CoAsS [Pca21] was studied in r2SCAN meta-GGA, where its bulk modulus B equals 143 GPa.
Within DFT (PBE), Cu4Be3B3S10 [C2] is found to have a bulk modulus B of 101 GPa.
monoclinic rubidium dititanate [#12] was studied in r2SCAN+rVV10, where its bulk modulus B equals 70 GPa.
Within r2SCAN meta-GGA, rhombohedral Gd2Ru6Zn11 [#166] is found to have a bulk modulus B of 108 GPa.
Within DFT (PBE), orthorhombic NbPt2 [#63] (NM calculation) is found to have a bulk modulus B of 226 GPa.
orthorhombic YPtGa [#62] was studied in r2SCAN meta-GGA, where its bulk modulus B equals 122 GPa.
FeNiBeSi [P4/nmm] was studied in DFT (PBE), where its bulk modulus B equals 213 GPa.
Within r2SCAN+rVV10, hexagonal CsPd2Hg3 [#191] is found to have a bulk modulus B of 56 GPa.
Within r2SCAN meta-GGA, tetragonal CaCo2Si2 [#139] is found to have a bulk modulus B of 120 GPa.
Nd4ZnGa3 [Im-3m] was studied in r2SCAN meta-GGA, where its bulk modulus B equals 62 GPa.
Within DFT (PBE), tetragonal CaNiBN [#129] is found to have a bulk modulus B of 127 GPa.
orthorhombic BaBe4O5 [#63] was studied in r2SCAN meta-GGA, where its bulk modulus B equals 141 GPa.
Mg2Ni3Si [R-3m] was studied in r2SCAN meta-GGA, where its bulk modulus B equals 140 GPa.
cubic Mg3Ag4Sn5 [#215] was studied in DFT (PBE), where its bulk modulus B equals 55 GPa.
tetragonal TiBeGe [#139] was studied in r2SCAN meta-GGA, where its bulk modulus B equals 132 GPa.
BaCuP [P63/mmc] was studied in r2SCAN+rVV10, where its bulk modulus B equals 66 GPa.
Within r2SCAN meta-GGA, Li4PtN2 [Immm] is found to have a bulk modulus B of 53 GPa.
Within r2SCAN meta-GGA, LiWN2 [P63/mmc] (no spin) is found to have a bulk modulus B of 179 GPa.
Within r2SCAN meta-GGA, tetragonal ZrFe2P2 [#139] is found to have a bulk modulus B of 206 GPa.
tetragonal PtCu2Te [#82] was studied in r2SCAN meta-GGA, where its bulk modulus B equals 97 GPa.
orthorhombic BeMnAl2O6 [#31] was studied in r2SCAN+U, where its bulk modulus B equals 219 GPa.
Within DFT (PBE), rhombohedral Cu3Be7B2 [#160] is found to have a bulk modulus B of 155 GPa.
cubic RuBe [#221] was studied in r2SCAN meta-GGA, where its bulk modulus B equals 236 GPa.
Within r2SCAN meta-GGA, hexagonal YAuIn [#189] (NM calculation) is found to have a bulk modulus B of 93 GPa.
alpha-Rh2As was studied in r2SCAN meta-GGA, where its bulk modulus B equals 211 GPa.
Within DFT (PBE), trigonal Ti5B4N3 [#164] is found to have a bulk modulus B of 263 GPa.
Zr2MnIrSi2 [Pmn21] was studied in r2SCAN meta-GGA, where its bulk modulus B equals 170 GPa.
monoclinic KLiSi2O5 [#4] was studied in r2SCAN+rVV10, where its bulk modulus B equals 47 GPa.
Within r2SCAN+rVV10, tetragonal barium carbodiimide [#140] is found to have a bulk modulus B of 67 GPa. Measurements on it find a bulk modulus of 69 GPa (tetragonal, powder, 300 K, high-pressure synchrotron X-ray diffraction in diamond anvil cell).
Within r2SCAN+rVV10, Rb2MgSb4O12 [C2/m] is found to have a bulk modulus B of 58 GPa.
cubic BeB6 [#225] was studied in DFT (PBE), where its bulk modulus B equals 212 GPa.
ReTcCoP [I-4] was studied in r2SCAN meta-GGA, where its bulk modulus B equals 252 GPa.